Compound	Space group	System	Method	Remark	ρph(300 K) in the ab plane [uOhm cm]	e-ph resistivity at 300 K (I ∥ c) [uOhm cm]	EPC constant λ	Mean free path le of conduction electrons at 300 K [nm]	lab value
Ti2InC	P63/mmc	+1% biaxial strain in the (0001) plane	DFT-PBEsol	-	8.890	40.97	0.131	18.41	unstrained Ti2InC (P63/mmc): resistivity 20 μΩ cm (polycrystal, 295 K), resistivity 20 μΩ cm (300 K)
ordered Ta0.5Nb0.5P	P-6m2, No. 187	-	DFT-PBEsol	doubtful	27.08	12.47	0.080	25.76	-